Computed values

Calculations on the Ti-Cu-Al compound TiCuAl3 (#156) with PET-MAD-S 1.6 (machine-learned potential) yield a bulk modulus of 104 GPa.
Calculations on ordered AlAs0.2Sb0.8 (#160) with DFT-PBEsol yield a lowest optical phonon at the zone centre (negative if imaginary) of 37.24 cm⁻¹, a mean lattice thermal conductivity at 300 K of 26.04 W/(m K), a lattice thermal conductivity across the c axis at 300 K of 28.21 W/(m K) and a mean lattice thermal conductivity at 300 K with a single isotope of each element of 26.45 W/(m K).
With hybrid DFT (HSE06), we obtain for Pb2Sn2Se3Te (Cm) an energy of formation of -0.5 eV/atom.
Calculations on ordered Li2S0.5Se0.5 (#123) with DFT (LDA) yield a lowest optical phonon at the zone centre (negative if imaginary) of 155.8 cm⁻¹.
Calculations on Ba4Zn2Bi3P (barium zinc bismuth phosphide) (#8) with DFT-PBEsol yield a lowest optical phonon at the zone centre (negative if imaginary) of 33.36 cm⁻¹.
With MACE-MPA-0 (machine-learned potential), we obtain for VRu2 (Immm) (-0.8% biaxial strain in the (100) plane) (remark: without LO-TO splitting) a top optical phonon of 194 cm-1.
With DFT (r2SCAN), we obtain for V4NbB4 (vanadium niobium boride) (#87) (with the lattice vectors of V4NbC4) a mean distance to the nearest neighbour of 2.070 Å and a mean distance from the B site to its 6 nearest neighbours of 2.093 Å.
With DFT-PBEsol, we obtain for Hf2ZnN (R-3m) an energy of formation of -1.0 eV/atom.
Calculations on ordered CdS0.2Se0.2Te0.6 (#160) with DFT-PBEsol yield an elastic constant C44 of 12.44 GPa, a Poisson's ratio (Hill average) of 0.355, a longitudinal speed of sound in a polycrystal of 3.386 km/s, a transverse speed of sound in a polycrystal of 1.606 km/s and an elastic Debye temperature of 171.4 K.
With mTASK, we obtain for ordered Al0.25Sc0.25In0.5N (#8) a computed smallest direct gap of 2.828 eV.
Calculations on AsGaN2Sb2 (#156) with DFT (LDA) yield a volume of 19 Å³/atom.
With SevenNet-0 (machine-learned potential), we obtain for Cd2BiSbO6 (R-3) a bulk modulus of 113 GPa.
Calculations on ordered CuIn0.5Al0.5O2 (#12) with PET-OMAD-S (machine-learned potential) yield a volume of 12 Å³/atom.
With hybrid DFT (HSE06), we obtain for Al2O8Si2Sr (#147) (with the lattice vectors of BaAl2Si2O8) a computed band gap of 6.4 eV.
In experiments on ZnAl2Se4 (I-4), the band gap is 3.52 eV (13 K, optical energy gap). With DFT (r2SCAN), we obtain for ZnAl2Se4 (zinc aluminum selenide) (#111) a computed smallest direct gap of 2.680 eV.
With DFT-PBEsol, we obtain for the Au-Sn-In compound Au2Sn3In (#187) an energy of formation of 0.0 eV/atom.
With DFT-PBEsol, we obtain for B19 PtV an energy of formation of -0.6 eV/atom.
Calculations on BiSc3S2Te4 (R3m) with TASK yield a hole mass (harmonic mean over directions) of 0.368 m_e.
With r²SCAN+SOC, we obtain for Fe5Al4Si (iron aluminum silicide) (#123) a net moment of 0.3 μB/atom.
Calculations on the W-Rh-Ni compound W6RhNi (#200) with DFT (r2SCAN) yield an energy of formation of 0.1 eV/atom.
With DFT-PBEsol, we obtain for ordered Ba0.5Sr0.5SeO3 (#148) ([1-100] axis strained uniaxially by +0.5%) an energy relative to the unstrained cell of 0.088 meV/atom and a uniaxial stress, positive in tension of 0.324 GPa.
Calculations on ordered HfSi0.5Ge0.5O4 (#119) with DFT (r2SCAN) yield a lowest optical phonon at the zone centre (negative if imaginary) of 128.5 cm⁻¹.
Calculations on Rb2SrOsO6 (rubidium strontium osmium oxide) (#225) with DFT-PBEsol (remark: doubtful) yield a mean electronic relative permittivity of 4.313 and a long-wavelength refractive index (mean over directions) of 2.077.
Calculations on ordered LiSn0.5Ge0.5Se2 (#8) with BEEF-vdW yield an energy of formation of -0.7 eV/atom.
With HISS, we obtain for Ti3Ge (Pm-3m) a lowest optical phonon at the zone centre (negative if imaginary) of 197.9 cm⁻¹.
With hybrid DFT (HSE06), we obtain for the Ti-Al compound Ti5Al (#65) a density of states within about 0.2 eV of the Fermi level of 0.841 states/eV per atom.
Measurements on unstrained Li2MnSnSe4 (orthorhombic) find a band gap of 2.03 eV. With TASK, we obtain for Li2MnSnSe4 (I-4) (+3% biaxial strain in the (001) plane) a computed band gap of 2.6 eV.
With DFT (r2SCAN), we obtain for the W-Pd-Pt compound WPdPt (#63) (remark: without LO-TO splitting) a top optical phonon of 233 cm-1.
When Sr2ScRuO6 (P21/c) is measured, the ordered moment is 1.97 μB (for Ru, 3 K, neutron powder diffraction). Calculations on Sr2ScRuO6 (strontium scandium ruthenium oxide) (#225) with mBEEF (remark: not the ground state) yield a largest spin moment on one atom of 2.043 μB.
Experimentally, unstrained BeSe (adamantine, F-43m) has a band gap of 4.3 eV (300 K). Calculations on BeSe (beryllium selenide) (#129) ([100] axis strained uniaxially by -0.5%) with HSE06+D3 yield a computed band gap of 3.6 eV.
In experiments on AgAlS2 (P3m1), the volume is 18.14 Å³/atom (diffraction). Calculations on AgAlS2 (R-3m) with DFT (r2SCAN) yield a volume of 20 Å³/atom.
Calculations on ordered In0.5Al0.5Sb (#156) ((0001) biaxial strain, ε_∥ = -2.25%, ε_⊥ = 0) with DFT (r2SCAN) yield an energy relative to the unstrained cell of 13.00 meV/atom and a mean in-plane stress, positive in tension of -3.016 GPa.